crystal & symmetry & case & functional & remark & result & observed \\
\hline
monoclinic MoPtCo & P2$_{1}$/m, #11 & - & MACE-MPA-0 (machine-learned potential) & - & bulk modulus B$_{0}$ 253 GPa & - \\
hexagonal Li$_{2}$NbVSe$_{4}$ & P$\bar{6}$m2, #187 & - & PBEsol+SOC & - & electron effective mass m* 0.99 m_0 & - \\
ZnCN2 & I-42d & - & HSE06@PBE & - & calculated E$_{gap}$ 4.88 eV & band gap 4.32 eV (indirect gap) \\
cubic C$_{4}$H$_{12}$Br$_{4}$FeP & F$\bar{4}$3m, #216 & P = 2 GPa & r2SCAN+D3(BJ) & - & unit-cell edge length a 10.48 angstrom; density ρ 2.692 g/cm³; average nearest-neighbour interatomic distance 1.400 angstrom; distance from iron to the closest atom in its first coordination shell 2.322 angstrom; maximum distance from Fe to its first-shell neighbors 2.322 angstrom; ΔV/V$_{0}$ -13.48 % & - \\
orthorhombic Ga$_{5}$N$_{2}$P$_{2}$As & C222$_{1}$, #20 & - & GGA-PBEsol & doubtful: it relaxed to a cell whose proportions differ from the given one's by over 8% & formation energy from the elements -0.27 eV per atom & - \\
trigonal HgMnTe$_{2}$ & P3m1, #156 & - & r²SCAN & not the ground state & maximum spin magnetic moment on a single atom 4.434 Bohr magnetons & - \\
tetragonal Ag$_{2}$InSbSe$_{4}$ & I$\bar{4}$m2, #119 & +1% (001) biaxial strain & r²SCAN & - & ε$_{zz}$ (z normal to the (001) plane) -0.867 % & - \\
tetragonal LiSr$_{2}$CuO$_{4}$ & P4/mmm, #123 & - & N12 & - & elastic modulus C$_{33}$ 186.4 GPa; elastic modulus C$_{44}$ 47.49 GPa; Hill-averaged Poisson ratio 0.266; polycrystalline P-wave velocity 5.976 km s⁻¹; polycrystalline transverse sound velocity 3.376 km s⁻¹; Debye temperature from elastic constants 476.4 K & - \\
VMoPt4 & Pmmm & - & MACE-MPA-0 (machine-learned potential) & - & lowest ω$_{opt}$(Γ) (< 0 if imaginary) 70.54 cm-1 & - \\
SrSi2 & P4332 & - & r²SCAN & - & cell volume per atom 23.3 Å³ per atom & volume 23.26 Å³/atom (diffraction) \\
beta-platinum(IV) oxide & Pnnm, #58 & - & GGA-PBEsol & - & cell volume per atom 10.7 Å³ per atom & - \\
orthorhombic CrRu$_{3}$ & Pmmn, #59 & - & HSE & - & cell volume per atom 12.8 Å³ per atom & - \\
rhombohedral BaAgZn$_{2}$ & R$\bar{3}$m, #166 & - & GGA-PBEsol & - & electronic density of states near the Fermi level (within about 0.2 eV) 0.671 states/eV per atom; average band velocity magnitude at E$_{F}$ 5.163 10⁵ m/s & - \\
PbFCl-type lanthanum fluoride sulfide & - & - & PET-MAD-S 1.6 (machine-learned potential) & - & cell volume per atom 19.1 Å³ per atom & volume 18.96 Å³/atom (diffraction) \\
rhombohedral La$_{6}$MoO$_{12}$ & R$\bar{3}$, #148 & - & evGW0@r2SCAN & - & calculated E$_{gap}$ 4.51 eV & - \\
rhombohedral KInBr$_{3}$ & R3, #146 & - & GGA-PBEsol & without LO-TO splitting & maximum zone-center phonon frequency (no LO-TO splitting) 156 cm-1 & - \\